Simulation summary

Zr2GeN4 [Pmma, orthorhombic] / r2SCAN / calculated band gap: 0.0 eV
clinopyroxene zinc metasilicate [C2/c, monoclinic], no spin / r2SCAN+U+rVV10 / bulk modulus: 98 GPa [experimental value: ZnSiO3 (C2/c): bulk modulus = 73.9 GPa (single crystal, single-crystal X-ray P-V data to 1.92 GPa)]
AlSi6 [Cmmm, orthorhombic] / r2SCAN / formation energy: 0.0 eV/atom
GeSb2Se5 [C2/m, monoclinic] / r2SCAN+rVV10 / density: 5.21 g/cm³ / energy above competing phases: 13 meV/atom / cohesive energy: 3.18 eV/atom
TiMn2Rh [P4/mmm, tetragonal] / r2SCAN / magnetic moment: 0.0 μB/atom
Sn3VO5 [P21/c] / r2SCAN+U+rVV10 / density: 5.81 g/cm³ / energy above competing phases: 36 meV/atom
LuNiO2 [I41/amd] / r2SCAN+U / bulk modulus: 154 GPa
SrCu3O4 [Cmmm, orthorhombic] / r2SCAN+U / bulk modulus: 99 GPa
Si2O3Se [Ima2, orthorhombic] / r2SCAN / density: 2.67 g/cm³ / energy above competing phases: 57 meV/atom / cohesive energy: 5.74 eV/atom
Ni2CuSi2 [Pmc21, orthorhombic] / r2SCAN / magnetic moment: 0.0 μB/atom
Cu2ZrRuO6 [Ibca, orthorhombic] / r2SCAN / calculated least direct gap: 0.45 eV
Mg2WSe4 [Cm, monoclinic] / r2SCAN+rVV10 / formation energy: -1.0 eV/atom